PBE+D3(BJ) gives rhombohedral dibismuth triselenide a lowest optical phonon frequency at Γ (imaginary shown as negative) of 43.26 cm^-1. GGA-PBEsol gives TaMoN2 in P3m1 a D(E) averaged from about 0.4 eV below to about 0.4 eV above E$_{F}$ of 0.367 states/eV per atom and a maximum zone-centre vibrational frequency of the computational cell of 611.3 cm^-1. r2SCAN meta-GGA predicts that Ta$_{2}$MoSi$_{6}$ in #21 has a volume per atom of 14 Å3/atom. GGA-PBEsol gives spinel cadmium aluminum sulfide a calculated band gap E$_{g}$ of 2.5 eV. When CdAl2S4 (I-4) is measured, the band gap is 3.94 eV (single crystal, 85 K, transmittance and reflectance). GGA-PBE gives CsPt$_{2}$Se$_{3}$ in #166 ((0001)-plane biaxial strain: +1%, cell clamped out of plane) a calculated minimum vertical band gap of 0.984 eV. PBEsol+D3(BJ) gives Li$_{2}$CdSiSe$_{4}$ in #82 a hole effective mass (harmonic mean over directions) of 0.921 m0. GGA-PBEsol gives Li$_{3}$SbTe$_{4}$ in #221 a D(E) averaged from about 0.2 eV below to about 0.2 eV above E$_{F}$ of 0.583 states/eV per atom. PW91 gives Sr$_{2}$Ag$_{5}$Zn$_{5}$ in #183 a calculated band gap E$_{g}$ of 0.0 eV. PBE+D3(BJ) gives cubic trilithium bismuthide ((001)-plane biaxial strain: +1.2%) an energy relative to the unstrained structure of 0.566 meV per atom and a ⟨σ$_{∥}$⟩ (tension positive) of 0.575 GPa. Tersoff (force field) predicts that ordered Si$_{0.25}$Ge$_{0.75}$ in #115 ((001)-plane biaxial strain: -3%, cell clamped out of plane) has an energy relative to the unstrained structure of 25.32 meV per atom and a ⟨σ$_{∥}$⟩ (tension positive) of -6.569 GPa. HSEsol predicts that infinite-layer CaFeO$_{2}$ in #123 has a calculated band gap E$_{g}$ of 0.0 eV. GGA-PBE predicts that NaAg$_{7}$O$_{4}$ in #166 has an average electron effective mass of 2.47 m0. r2SCAN meta-GGA predicts that Ba$_{3}$CaAs$_{2}$O in #123 (remark: doubtful: it includes the strain energy of another functional's geometry) has a formation energy per atom of -1.5 eV atom⁻¹. r2SCAN meta-GGA predicts that ordered CrSe$_{0.5}$Te$_{0.5}$ in #38 ((100)-plane biaxial strain: -2.25%) has a D(E) averaged from about 0.4 eV below to about 0.4 eV above E$_{F}$ of 0.565 states/eV per atom and a largest atomic spin magnetic moment of 3.627 μ_B. DFT-LDA gives ordered Sn$_{0.5}$Ge$_{0.5}$O$_{2}$ in #65 ((001)-plane biaxial strain: -1%) a lowest optical phonon frequency at Γ (imaginary shown as negative) of 121.5 cm^-1. GGA-PBE gives PtNi$_{3}$Si$_{4}$ in #38 a D(E) averaged from about 0.2 eV below to about 0.2 eV above E$_{F}$ of 0.269 states/eV per atom. optB88-vdW predicts that ScNbSe$_{4}$ in #187 has a volume per atom of 24 Å3/atom. GGA-PBEsol predicts that ordered SrZr$_{0.5}$Hf$_{0.5}$O$_{3}$ in #225 (remark: doubtful) has a hole effective mass (harmonic mean over directions) of 1.250 m0. GGA-PBEsol gives SrBiO$_{2}$I in #63 ((010)-plane biaxial strain: +1%, cell clamped out of plane) a lowest optical phonon frequency at Γ (imaginary shown as negative) of 50.28 cm^-1, a mean high-frequency relative permittivity of 5.018 and a long-wavelength refractive index n$_{∞}$ averaged over polarisation directions of 2.240. SevenNet-0 (machine-learned potential) predicts that Sr6CN2S in P4/mmm has a formation energy per atom of -0.3 eV atom⁻¹. PET-OMat-S (machine-learned potential) predicts that fcc nickel (uniaxial [110] strain of -2.25%) has an energy relative to the unstrained structure of 4.902 meV per atom and an applied uniaxial stress (σ > 0 for tension) of -6.776 GPa. optB86b-vdW gives ordered Sn$_{0.5}$Ge$_{0.5}$Se$_{0.5}$Te$_{0.5}$ in #160 ((0001)-plane biaxial strain: +3%, cell clamped out of plane) a calculated minimum vertical band gap of 0.361 eV. GGA-PBEsol predicts that ordered AlP$_{0.8}$As$_{0.2}$ in #160 has a volume per atom of 21 Å3/atom. PET-OMAD-S+D3(BJ) (machine-learned potential) gives silicon(IV) sulfide (SiS$_{2}$) in #14 ((100)-plane biaxial strain: +1%) a volume per atom of 21 Å3/atom. Measurements on unstrained SiS2 (I-42d) find a volume of 21.34 Å³/atom (diffraction). PBE+D3(BJ) predicts that InAlNSb in #6 ((001)-plane biaxial strain: +0.8%) has a D(E) averaged from about 0.2 eV below to about 0.2 eV above E$_{F}$ of 0.283 states/eV per atom, an energy relative to the unstrained structure of 1.143 meV per atom and a ⟨σ$_{∥}$⟩ (tension positive) of 1.218 GPa. GGA-PBE gives a nanosheet of molybdenum(IV) selenide (MoSe$_{2}$) (with the lattice vectors of MoS$_{2}$) (remark: without LO-TO splitting) a highest Γ-point phonon frequency of 353 cm^-1. WC predicts that Li$_{2}$AuSn in #216 has a D(E) averaged from about 0.2 eV below to about 0.2 eV above E$_{F}$ of 0.251 states/eV per atom and a mean Fermi speed of 10.55 10⁵ m/s. PET-MAD-S 1.6 (machine-learned potential) gives ordered Sn$_{0.5}$Ge$_{1.5}$Pb in #119 (uniaxial [100] strain of +1.5%) a volume per atom of 31 Å3/atom. GGA-PBEsol gives Li3Ag in Fm-3m a formation energy per atom of -0.1 eV atom⁻¹. GGA-PBEsol predicts that ZrCuSi2 in P4/nmm has a volume per atom of 15 Å3/atom. r2SCAN meta-GGA predicts that MnSe in Cmc21 has a volume per atom of 25 Å3/atom. Experimentally, MnSe (P63mc) has a volume of 24.70 Å³/atom (diffraction). GGA-PBE predicts that LiGeNbO$_{5}$ in #62 (uniaxial [100] strain of -1%) has an energy relative to the unstrained structure of 0.509 meV per atom and an applied uniaxial stress (σ > 0 for tension) of -1.083 GPa.